First-principles data

Calculations on spinel Y2CdS4 in Fd-3m, #227 (under biaxial strain of +3% in the (001) plane) with GGA-PBEsol yield a mean atomic volume of 25.1 Å³ per atom.
Calculations on PbF2 in Fm-3m, #225 (relaxed from the fluorite structure) with GGA-PBEsol yield a mean atomic volume of 17.1 Å³ per atom. Experiment gives it a volume of 17.38 Å³/atom (diffraction).
Calculations on cubic K2SnCl6 with PET-OMat-S (machine-learned potential) yield a mean atomic volume of 30.0 Å³ per atom. As measured, it has a volume of 27.45 Å³/atom (diffraction).
Calculations on rock-salt InTe (under biaxial strain of -1% in the (001) plane) with r²SCAN yield a mean atomic volume of 30.0 Å³ per atom. Experimentally, unstrained InTe (Fm-3m) has a volume of 29.22 Å³/atom (diffraction).
With r²SCAN, we obtain for CaAl2ZrO6 in R32, #155 a mean atomic volume of 9.8 Å³ per atom.
With PW91, we obtain for AlBNP in P3m1, #156 (under biaxial strain of +2% in the (0001) plane) a mean atomic volume of 12.0 Å³ per atom.
Calculations on NbZrTi2Si8 in Amm2, #38 with r²SCAN yield a mean atomic volume of 15.0 Å³ per atom.
With GGA-PBE, we obtain for Sn2GeTe3 in P-3m1, #164 (uniaxial strain ε = +2% along [0001]) a mean atomic volume of 30.9 Å³ per atom.
With GGA-PBEsol, we obtain for ZrOSe in P-4m2, #115 a mean atomic volume of 21.1 Å³ per atom.
With GGA-PBEsol, we obtain for Mg4As2S in P-6m2, #187 (P-6m2 ordering, 100% unlike pairs) a mean atomic volume of 26.0 Å³ per atom.
Calculations on BaSrTa2O6 in Amm2 (at 16 GPa) with PET-OMat-S (machine-learned potential) yield a mean atomic volume of 12.5 Å³ per atom.
Calculations on InAl3N4 in P3m1 (-1% biaxial strain in the (0001) plane) with PET-MAD-S 1.6 (machine-learned potential) yield a mean atomic volume of 11.5 Å³ per atom.
With PET-MAD-S 1.6 (machine-learned potential), we obtain for Mg2Zn3O5 in R3m (-2.25% biaxial strain in the (11-20) plane) a mean atomic volume of 11.5 Å³ per atom.
With MACE-MPA-0 (machine-learned potential), we obtain for In5P4As in R3m (-1.5% biaxial strain in the (0001) plane) a mean atomic volume of 26.7 Å³ per atom.
With PET-OMat-S (machine-learned potential), we obtain for PbPd2O3 in Cmmm a mean atomic volume of 15.1 Å³ per atom.
With vdW-DF-C09, we obtain for Al2O3 in P3121 a mean atomic volume of 11.9 Å³ per atom. When Al2O3 (R-3c) is measured, the volume is 8.50 Å³/atom (diffraction).
With MEAM (force field), we obtain for Co6Pd in C2/m, #12 a mean atomic volume of 11.8 Å³ per atom.
Calculations on In3ScO6 in R3, #146 with PET-MAD-S 1.6 (machine-learned potential) yield a mean atomic volume of 12.5 Å³ per atom.
Calculations on InLi3Se2 in Cmme (at 1.5 GPa) with GGA-PBEsol yield a mean atomic volume of 23.2 Å³ per atom.
With CHGNet 0.3.0 (machine-learned potential), we obtain for Cs2NaBiF6 in Fm-3m, #225 a mean atomic volume of 20.2 Å³ per atom. When it is measured, the volume is 19.40 Å³/atom (diffraction).
Calculations on AuCuFe2Bi2 in P-4m2 with GGA-PBE yield a mean atomic volume of 18.7 Å³ per atom.
Calculations on wurtzite GaN in P6_3mc, #186 (uniaxial strain ε = -1% along [0001]) with r²SCAN yield a mean atomic volume of 11.4 Å³ per atom. Experimentally, unstrained GaN (P63mc) has a volume of 11.52 Å³/atom (diffraction).
With PET-MAD-S 1.6 (machine-learned potential), we obtain for Zr3CN in R-3, #148 (uniaxial strain ε = -0.8% along [0001]) a mean atomic volume of 14.9 Å³ per atom.
Calculations on Ru2Ni2SiGe in P3m1, #156 with PET-OMat-S (machine-learned potential) yield a mean atomic volume of 12.5 Å³ per atom.
With optB88-vdW, we obtain for BaH2GeO4 in I-42d, #122 (pressurized to 6 GPa) a mean atomic volume of 12.2 Å³ per atom.
Calculations on Na4LiH5 in I4/mmm, #139 with GGA-PBE yield a mean atomic volume of 13.0 Å³ per atom.
Calculations on La3Sc3Hg2C2 in P-4m2, #115 with PET-MAD-S 1.6 (machine-learned potential) yield a mean atomic volume of 23.1 Å³ per atom.
Calculations on MnRh2O4 in Fd-3m (+1.2% biaxial strain in the (001) plane) with GGA-PBEsol yield a mean atomic volume of 11.2 Å³ per atom.
With GGA-PBE, we obtain for Sn5STe4 in I4/mmm, #139 (uniaxial strain ε = -1.5% along [001]) a mean atomic volume of 31.0 Å³ per atom.
Calculations on HfTaC2 in R-3m (-1% biaxial strain in the (0001) plane) with GGA-PBE yield a mean atomic volume of 11.7 Å³ per atom.
With AM05, we obtain for Nb2Zr2N3 in I4/mmm, #139 (uniaxial strain ε = +3.6% along [110]) a mean atomic volume of 12.8 Å³ per atom.
Calculations on VNb2GeSi5 in I4mm (at 6 GPa) with GGA-PBE yield a mean atomic volume of 14.0 Å³ per atom.